DFT results

[GW (G0W0 from LDA)] HfO2 [P42/nmc], +3% biaxial strain in the (110) plane, other dimensions held: calculated band gap = 6.4 eV [lab value: unstrained HfO2 (P21/c): band gap 5.9 eV]
[PBEsol] ordered Ge0.25Sn0.375Si0.375 [R3m], at p = 1.5 GPa: lattice constant a = 4.155 Å, lattice constant c = 40.68 Å, density = 4.796 g/cm³, mean distance to the nearest neighbour = 2.495 Å, shortest distance from Sn to its first shell of neighbours = 2.558 Å, longest distance from Sn to its first shell of neighbours = 2.634 Å
[PBE] Ga9La2Ni3 [Cmcm]: net moment = 0.0 μB per atom
[MACE-MPA-0 (machine-learned potential)] Ag2Al2SeS3 [C2], -3% biaxial strain in the (001) plane: energy relative to the unstrained cell = 8.706 meV/atom, mean in-plane stress, positive in tension = -2.053 GPa
[r2SCAN] Ba4O12SnZr3 [P4/mmm], biaxial ε∥ = +1%, (001) plane: lowest optical phonon at the zone centre (negative if imaginary) = 60.01 cm⁻¹
[PBEsol] FeNiPdPt [P4/mmm], biaxial ε∥ = -1.2%, (001) plane: density of states within about 0.2 eV of the Fermi level = 0.940 states/eV per atom, spin polarisation near the Fermi level = -59.87 %, largest spin moment on one atom = 3.082 μB, energy relative to the unstrained cell = 3.524 meV/atom, mean in-plane stress, positive in tension = -3.563 GPa
[PBE+D3] CK [I4_1/acd]: volume = 26 Å³ per atom [lab value: volume 26.00 Å³/atom (diffraction)]
[PBEsol] Al6Nb4Si3Zn3 [Pmm2], biaxial ε∥ = -1%, (010) plane: longest distance from Zn to its first shell of neighbours = 2.905 Å, strain normal to the (010) plane = 0.728 %
[PBE] Sn2SSe [R-3m]: volume = 26 Å³ per atom
[PBEsol] CrN2W [P-6m2], biaxial ε∥ = -1%, (0001) plane: lattice constant a = 2.764 Å, lattice constant c = 5.418 Å, density = 12.22 g/cm³, mean distance to the nearest neighbour = 2.078 Å, shortest distance from Cr to its first shell of neighbours = 2.063 Å, longest distance from Cr to its first shell of neighbours = 2.063 Å
[PBE] MnRbTe2 [I-4m2], biaxial ε∥ = +1.5%, (001) plane: calculated band gap = 0.0 eV
[PBE] SY [Fm-3m], in the ScS lattice: density of states within about 0.2 eV of the Fermi level = 0.379 states/eV per atom, mean Fermi velocity = 10.16 10⁵ m/s
[PBEsol] Se4SnZr, ultrathin sheet: work function = 5.7 eV
[rev-vdW-DF2] Ge2SbScTe5 [P3m1], biaxial ε∥ = -1%, (0001) plane: energy relative to the unstrained cell = 1.515 meV/atom, mean in-plane stress, positive in tension = -0.852 GPa
[r2SCAN] ordered Sn0.25Ge0.25Si0.5O2 [Cmm2]: mean electron mass = 0.33 electron masses
[EAM (force field)] CoCuNi2 [P2/m], uniaxial strain ε = -2.4% along [010]: volume = 11 Å³ per atom
[vdW-DF2] ordered Hf0.25Zr0.5Ti0.25N [Imm2], biaxial ε∥ = +1.5%, (001) plane: density of states within about 0.2 eV of the Fermi level = 0.328 states/eV per atom
[PET-OMat-S (machine-learned potential)] B2 AlRu, at p = 2 GPa (remark: without LO-TO splitting): top optical phonon = 312 cm⁻¹
[PBE] shandite-type Co3InS2Sn, biaxial ε∥ = +1.5%, (11-20) plane: calculated smallest direct gap = 0.391 eV
[r2SCAN] ordered Ga0.5Al0.5As [P3m1]: volume = 23 Å³ per atom
[PBEsol] La2PtVO6 [P4/mmm] (remark: doubtful): largest spin moment on one atom = 1.541 μB
[PBEsol] Ruddlesden–Popper F4K2Ni, biaxial ε∥ = -1.2%, (001) plane: volume = 15 Å³ per atom [lab value: unstrained F4K2Ni (I4/mmm): volume 14.99 Å³/atom (diffraction)]
[PET-OMat-S (machine-learned potential)] AlCTi2 MAX phase, at p = 12 GPa (remark: without LO-TO splitting): top optical phonon = 700 cm⁻¹
[MACE-MPA-0 (machine-learned potential)] Mn2O6SrZr [P4/mmm], at p = 12 GPa: volume = 11 Å³ per atom
[PET-OMAD-S (machine-learned potential)] SnGe3S4 [Cmmm] (remark: without LO-TO splitting): top optical phonon = 241 cm⁻¹
[PBE] MgZnO2 [P3m1], +0.8% biaxial strain in the (0001) plane: lattice constant a = 3.325 Å, lattice constant c = 15.51 Å, density = 4.082 g/cm³, mean distance to the nearest neighbour = 2.002 Å, shortest distance from Zn to its first shell of neighbours = 2.008 Å, longest distance from Zn to its first shell of neighbours = 2.026 Å
[r2SCAN] K3Sb [P6_3/mmc]: density = 2.307 g/cm³, mean distance to the nearest neighbour = 3.545 Å, lattice constant a = 6.074 Å, lattice constant c = 10.77 Å, mean distance from the K site to its first shell of neighbours = 3.853 Å [lab value: density 2.35 g/cm³ (Na3As type), a = 6.03, c = 10.69 Å (α)]
[HSE06] Mg3ZnO4 [Pm-3m]: calculated smallest direct gap = 4.939 eV
[PBEsol] ScTe [P63mc]: energy of formation = -0.7 eV per atom
[r2SCAN] Bi2InSbS6, sheet: mean distance to the nearest neighbour = 2.636 Å, height between the outermost atoms = 6.449 Å, lattice constant a = 3.927 Å, lattice constant b = 6.942 Å, mean distance from the S site to its first shell of neighbours = 2.803 Å
[SevenNet-l3i5 (machine-learned potential)] CZr3 [P6_322]: bulk modulus = 87 GPa
[optB88-vdW] ordered Hf0.5Zr0.5SnSe4, ultrathin sheet, +2.4% uniaxial strain along the shortest lattice vector, other dimensions fixed: calculated band gap = 0.0 eV